First-principles data

The (001) surface plane of cerium fluorosulfide [P4/nmm] (slab thickness = 13.8 Å) was studied in MACE-MPA-0 (machine-learned potential), where its γ_surf equals 0.31 J/m^2.
Y4SnSbS2 [P2/m] was studied in PET-OMat-S (machine-learned potential), where its volume equals 25.5 Å³ per atom.
The (100) surface plane of Ta5Mo [C2/m] (slab thickness = 14.7 Å) was studied in DFT-PBEsol, where its work function Φ equals 3.92 eV.
Y-site Zr (next to 12 Si) in Y2RhSi3 [P63/mmc] (site fraction 1/8) was studied in DFT-PBEsol, where its N(E) within ~0.4 eV of EF equals 0.305 states/eV per atom.
Within DFT-r2SCAN, Pd-site In in PdAu3Ag5Sn3 [P3m1] (site fraction 1/4) is found to have a unit-cell edge length a of 3.077 angstrom, a lattice parameter c of 28.38 angstrom, an average bond length at the dopant site (12 nearest neighbors) of 3.032 angstrom and an atomic volume change ΔΩ/Ω0 of 0.585 %.
Within PBEsol+D3, a neutral Ga-on-As antisite (next to 4 Ga) in In3Ga4P5As2 [Cm] (supercell of 42 atoms) (remark: doubtful: the moment doesn't fit the electron count, so bands are partly filled on this k-mesh) is found to have a calculated energy gap between occupied and unoccupied states of 0.000 eV.
Within DFT-r2SCAN, Zn substituting for Ge (9-fold site) in Y5Ge3 [Fmmm] (1 in 12) is found to have an energy of substitution of 1.43 eV.
The (11-20) surface plane of InAl3As3Sb [P3m1] (slab thickness = 10.4 Å) was studied in DFT (LDA), where its conduction band minimum below the vacuum level equals 3.98 eV.
Sc2Ir6B [Fm-3m] was studied in PET-OMAD-S (machine-learned potential), where its wavenumber of the lowest-lying optical phonon at the Brillouin zone centre (negative if imaginary) equals 109.6 cm^-1.
silver indium telluride [Pna21] was studied in r2SCAN+D3(BJ)-ATM, where its heat of formation equals -0.34 eV per atom. Experimentally, AgInTe2 (I-42d) has a formation enthalpy of -115 kJ/mol (at 298 K, by electromotive force measurements).
Ir-site Ni in BaIrO5 [P-1] (site fraction 1/4) was studied in DFT (LDA), where its N(E) within ~0.4 eV of EF equals 0.544 states/eV per atom, its spin polarisation near the Fermi level equals -39.12 %, its M_tot per cell equals 2.373 μ_B and its largest on-site spin moment equals 0.665 μ_B.
The (11-20) surface plane of Cd4Se3Te [R3m] (slab thickness = 10.9 Å) was studied in PET-OMat-S (machine-learned potential), where its γ_surf equals 0.22 J/m^2.
FeCo3Pd2 [P-3m1] was studied in DFT-PBEsol, where its C13 equals 157.5 GPa, its C33 equals 360.5 GPa, its C44 equals 56.94 GPa, its largest on-site spin moment equals 2.580 μ_B, its VRH Poisson's ratio equals 0.355 and its polycrystalline P-wave velocity equals 5.451 km s⁻¹.
The (10-10) surface plane of FePt2 [P-62m] (slab thickness = 19.1 Å) was studied in r2SCAN+rVV10, where its N(E) within ~0.2 eV of EF equals 0.622 states/eV per atom, its spin polarisation near the Fermi level equals -55.63 % and its largest on-site spin moment equals 3.468 μ_B.
Within HSEsol, a film with its surfaces parallel to the (11-20) planes of LiCrSe2 (approximately 7 Å thick, {110} in cubic notation, with potassium replacing the outermost lithium) is found to have a net magnetization of 0.75 Bohr magnetons per atom.
MgPd5Ag4 [P4/mmm] was studied in DFT-HSE06, where its N(E) within ~0.2 eV of EF equals 0.183 states/eV per atom.
The (001) surface of ScGe2 [Cmcm] (3.8 Å film) was studied in r2SCAN+SOC, where its work function Φ equals 3.80 eV.
KScTi2O6 [C2/c] was studied in r2SCAN+D3(BJ)-ATM, where its effective mass of electrons equals 1.84 m_e.
Within GW (G₀W₀@HSE06), Cd3HgS3Se [Amm2] is found to have a calculated largest spacing between adjacent energy levels near the Fermi level of 1.379 eV and a calculated energy gap between occupied and unoccupied states of 1.379 eV.
Ti3Ga2N [P4132] was studied in DFT-HSE06 (remark: doubtful: it includes the strain energy of another functional's geometry), where its heat of formation equals -0.99 eV per atom.
The (001) surface of Al2O3 [P21/c] (10.1 Å film) was studied in DFT-PBEsol, where its conduction band minimum below the vacuum level equals 5.02 eV. Measurements on Al2O3 (phase not stated) find an electron affinity of 1.92 eV.
The (010) surface plane of strontium trisulfide [Aea2] (slab thickness = 4.0 Å) was studied in DFT-PBEsol, where its conduction band minimum below the vacuum level equals 3.28 eV.
Ru-site Fe in Ta2RuPt [I4/mmm] (site fraction 1/8) was studied in DFT-r2SCAN, where its unit-cell edge length a equals 4.061 angstrom, its lattice parameter c equals 7.681 angstrom, its average bond length at the dopant site (12 nearest neighbors) equals 2.792 angstrom and its atomic volume change ΔΩ/Ω0 equals -0.571 %.
A neutral Pb monovacancy (site 2 of 3) in Pb3SnSe3Te [P4mm] (supercell of 32 atoms) was studied in DFT-HSE06, where its calculated largest spacing between adjacent energy levels near the Fermi level equals 0.210 eV and its calculated energy gap between occupied and unoccupied states equals 0.000 eV.
Ba2Mg5Ag5 [Pmmm] was studied in BEEF-vdW, where its N(E) within ~0.4 eV of EF equals 0.530 states/eV per atom.
The (001) surface of ScZrGe [P4/nmm] (7.5 Å film) was studied in PET-OMAD-S (machine-learned potential), where its γ_surf equals 0.95 J/m^2.
Within RS-DDH, CdHgZn2Te4 [P-4m2] is found to have a calculated largest spacing between adjacent energy levels near the Fermi level of 1.180 eV and a calculated energy gap between occupied and unoccupied states of 1.180 eV.
Within PET-OMat-S (machine-learned potential), Rb4Li4SeSTe2 [I4mm] is found to have a transverse sound velocity vt of the polycrystalline aggregate of 1.870 km s⁻¹ and a Debye temperature (elastic) of 200.1 K.
Sb-site Pb in a sheet of CoSb2O3Br2 (doped with 12.5% lead) was studied in r2SCAN+rVV10 (remark: not the ground state; doubtful), where its work function Φ equals 5.85 eV.
Within r2SCAN+rVV10, a neutral F monovacancy (2-fold site) in VInSbF6 [P3] (supercell of 27 atoms) is found to have an average outward displacement of the defect's nearest neighbors of -0.214 angstrom and a maximum host-atom displacement of 1.046 angstrom.
Pb substituting for Bi in Ti6PdBi [Pm-3] (1 in 4) was studied in DFT-HSE06, where its energy of substitution equals 0.19 eV.
Cs-site K (site 1 of 3) in Cs3RbAg2Bi2 [Pm] (doped with 5.56% potassium) was studied in DFT-HSE06, where its unit-cell edge length a equals 7.154 angstrom, its unit cell dimension b equals 6.926 angstrom, its lattice parameter c equals 7.384 angstrom, its average bond length at the dopant site (15 nearest neighbors) equals 4.209 angstrom and its atomic volume change ΔΩ/Ω0 equals -0.733 %.